Computed values

Calculations on CuInTe2 (copper indium ditelluride) (I-42d, No. 122) with GLLB-SC yield a computed band gap of 0.70 eV. When it is measured, the band gap is 0.95 eV. Calculations on TiCl2 (titanium(II) chloride) (Fmm2, No. 42) (biaxially strained by +1% in the (010) plane) with DD-RSH-CAM yield a computed smallest direct gap of 1.451 eV. With HSE06, we obtain for Cs2LiNF6 (Fm-3m) (at 3 GPa) an electron effective mass of 1.65 electron masses. With r2SCAN, we obtain for NbW4V5 (P4/mmm) a bulk modulus of 236 GPa. Calculations on Cs2UO4 (caesium uranate) (Cmmm, No. 65) (ε_[100] = +2%, uniaxial) with DD-r2SCANH (remark: doubtful: the step to a band edge, which was taken from another method's bands, may not hold here) yield a computed band gap of 5.97 eV. With Tersoff (force field), we obtain for ST12 germanium a volume of 21.8 Å³ per atom. Experiment gives it a volume of 20.45 Å³/atom (diffraction). Calculations on B2 TiPd (under 5 GPa) with r2SCAN yield a density of states within about 0.2 eV of the Fermi level of 1.432 states/eV per atom and a mean Fermi velocity of 3.771 10⁵ m/s. With MACE-MPA-0+D3(BJ) (machine-learned potential), we obtain for Ag2CdGeSe3Te (Cm, No. 8) a formation energy of -0.22 eV per atom. With LDA, we obtain for Hf2Co6C (Fm-3m, No. 225) a magnetic moment of 0.14 μB per atom. Calculations on BiO2 (P42/mnm) (started as rutile) with PBEsol yield a formation energy of -1.05 eV per atom. Calculations on CuAgHgSiSe2Te2 (C2, No. 5) with r2SCAN yield a formation energy of -0.23 eV per atom. With PBEsol+SOC, we obtain for TiAg (Pm-3m, No. 221) a magnetic moment of 0.48 μB per atom. With r2SCAN+D3(BJ)-ATM, we obtain for C16H6F4N2O2 (P21/c) (remark: doubtful) an electron effective mass of 4.15 electron masses. Calculations on Hg3WN4 (I-42m, No. 121) with r2SCAN (remark: doubtful: a label or description may not fit the structure that was computed) yield a longest distance from N to its first shell of neighbours of 1.881 Å. Calculations on CdZn7O8 (P3m1) (-1% biaxial strain in the (11-20) plane) with MACE-MPA-0 (machine-learned potential) yield an energy relative to the unstrained cell of 1.332 meV/atom and a mean in-plane stress, positive in tension of -1.637 GPa. Calculations on Nb3CrAl2C2 (P3m1, No. 156) with LDA (remark: doubtful: it includes the strain energy of another functional's geometry) yield a formation energy of -0.45 eV per atom. Calculations on TiC (titanium(IV) carbide) (P6_3/mmc, No. 194) (under 2 GPa) with WC yield a density of states within about 0.2 eV of the Fermi level of 0.258 states/eV per atom and a mean Fermi velocity of 4.327 10⁵ m/s. Calculations on VNb5Sn2 (P-4m2, No. 115) (biaxially strained by +1.6% in the (100) plane) with PET-OMat-S (machine-learned potential) yield a volume of 18.8 Å³ per atom. Calculations on V2WO8 (P1) (P1 order with 75% unlike pairs) with HSE06 yield a computed band gap of 2.53 eV. Calculations on NaRhS2 (P-3m1, No. 164) with WC (remark: doubtful: it includes the strain energy of another functional's geometry) yield a formation energy of -0.81 eV per atom. Calculations on Sc5Sb4Se (I4/m, No. 87) with PET-OMAD-S (machine-learned potential) yield a formation energy of -1.15 eV per atom. With HSE06, we obtain for MgZn3Hg2Te6 (C2, No. 5) (biaxially strained by +0.8% in the (001) plane) a lattice constant a of 6.354 Å, a lattice constant b of 19.25 Å, a lattice constant c of 6.264 Å, a density of 6.012 g/cm³, a mean distance to the nearest neighbour of 2.712 Å and a shortest distance from Hg to its first shell of neighbours of 2.830 Å. With v2-sregTM, we obtain for CSe2 (carbon diselenide) (P4_2/mnm, No. 136) (remark: doubtful) a hole mass (harmonic mean over directions) of 0.961 m_e. With HSE06, we obtain for NbAs6O12 (R-3, No. 148) (remark: doubtful: it includes the strain energy of another functional's geometry) a formation energy of -1.44 eV per atom.